Computed values

rhombohedral Al5Ag2 (R-3m) was studied in PET-MAD-S 1.6 (machine-learned potential), where its Hill-averaged shear modulus GH equals 31.61 GPa, its E_VRH equals 84.64 GPa, its c11 equals 133.2 GPa, its c12 equals 63.84 GPa, its c13 equals 63.23 GPa and its c33 equals 141.7 GPa.
Within MACE-MPA-0 (machine-learned potential), Al3InGa4As8 (R3m) is found to have a Hill-averaged shear modulus GH of 29.52 GPa, an E_VRH of 77.17 GPa, a c11 of 117.0 GPa, a c12 of 47.42 GPa, a c13 of 36.34 GPa and a c33 of 125.6 GPa.
Within MACE-MPA-0 (machine-learned potential), LuGaAl2O6 (R3) is found to have a Hill-averaged shear modulus GH of 89.58 GPa, an E_VRH of 232.5 GPa, a maximum phonon frequency at Γ (simulation cell) of 678.0 cm⁻¹, a mixing enthalpy with respect to R32 LuAlO3 and R32 GaAlO3 of 4.169 meV atom⁻¹, an isotropic Poisson ratio (VRH) of 0.298 and a vL (polycrystal) of 6.938 km s⁻¹.
Within SevenNet-0 (machine-learned potential), trigonal GaInCu2O4 (P-3m1) is found to have a Hill-averaged shear modulus GH of 31.35 GPa, an E_VRH of 87.44 GPa, a c11 of 165.8 GPa, a c12 of 93.89 GPa, a c13 of 107.6 GPa and a c33 of 380.6 GPa.
As measured, MgO (Fm-3m) has a shear modulus of 130.8 GPa (periclase, 298 K), a Young's modulus of 303.4 GPa (ceramic), a C11 of 297.08 GPa (single crystal, 298 K), a C12 of 93 GPa (periclase, single crystal, 298 K), a C44 of 156.1 GPa and a Poisson's ratio of 0.18 (rock salt, 293 K). Within PET-MAD-S 1.6 (machine-learned potential), MgO (Fm-3m) is found to have a Hill-averaged shear modulus GH of 137.0 GPa, an E_VRH of 320.9 GPa, a c11 of 310.5 GPa, a c12 of 88.61 GPa, a c44 of 157.8 GPa and an isotropic Poisson ratio (VRH) of 0.171.
triclinic ZrNa2Se3 (P-1) was studied in MACE-MPA-0 (machine-learned potential), where its Hill-averaged shear modulus GH equals 18.25 GPa, its E_VRH equals 44.94 GPa, its maximum phonon frequency at Γ (simulation cell) equals 228.0 cm⁻¹, its isotropic Poisson ratio (VRH) equals 0.231, its vL (polycrystal) equals 3.552 km s⁻¹ and its shear sound speed (polycrystalline) equals 2.100 km s⁻¹.
chalcopyrite AgInSe2 (I-42d) was studied in PET-OMAD-S (machine-learned potential), where its Hill-averaged shear modulus GH equals 13.65 GPa, its E_VRH equals 37.59 GPa, its c11 equals 62.36 GPa, its c12 equals 46.51 GPa, its c13 equals 45.50 GPa and its c33 equals 60.33 GPa.
monoclinic VHfO4 (P21) was studied in PET-OMat-S+D3(BJ) (machine-learned potential), where its Hill-averaged shear modulus GH equals 104.5 GPa, its E_VRH equals 263.2 GPa, its isotropic Poisson ratio (VRH) equals 0.260, its vL (polycrystal) equals 6.422 km s⁻¹, its shear sound speed (polycrystalline) equals 3.658 km s⁻¹ and its Debye characteristic temperature from elastic data equals 554.5 K.
YInSc5N7 (Cm) was studied in PET-MAD-S 1.6+D3(BJ) (machine-learned potential), where its Hill-averaged shear modulus GH equals 142.3 GPa, its E_VRH equals 340.1 GPa, its maximum phonon frequency at Γ (simulation cell) equals 642.5 cm⁻¹, its mixing enthalpy with respect to C2/m Y2Sc5N7 and C2/m In2Sc5N7 equals 0.606 meV atom⁻¹, its isotropic Poisson ratio (VRH) equals 0.195 and its vL (polycrystal) equals 8.435 km s⁻¹.
Within PBE, rhombohedral GaF3 (R-3c) is found to have a Hill-averaged shear modulus GH of 42.66 GPa, an E_VRH of 91.82 GPa, a c11 of 80.95 GPa, a c12 of -18.08 GPa, a c13 of 30.49 GPa and a c33 of 119.6 GPa.
When CdS (P63mc) is measured, the Young's modulus is 45 GPa and the Poisson's ratio is 0.364 (isotropic average of measured elastic constants). When CdS (hexagonal, P63mc) is measured, the shear modulus is 15 GPa (polycrystal, 293 K). Within MACE-MPA-0 (machine-learned potential), zinc-blende CdS (F-43m) is found to have a Hill-averaged shear modulus GH of 14.18 GPa, an E_VRH of 38.97 GPa, a c11 of 60.13 GPa, a c12 of 47.02 GPa, a c44 of 23.63 GPa and an isotropic Poisson ratio (VRH) of 0.374.
Within PET-OMAD-S (machine-learned potential), orthorhombic Sn2Si3CGe4 (Imm2) is found to have a Hill-averaged shear modulus GH of 36.08 GPa, an E_VRH of 93.61 GPa, an isotropic Poisson ratio (VRH) of 0.297 and a calculated Vickers hardness (empirical relation) of 5.448 GPa.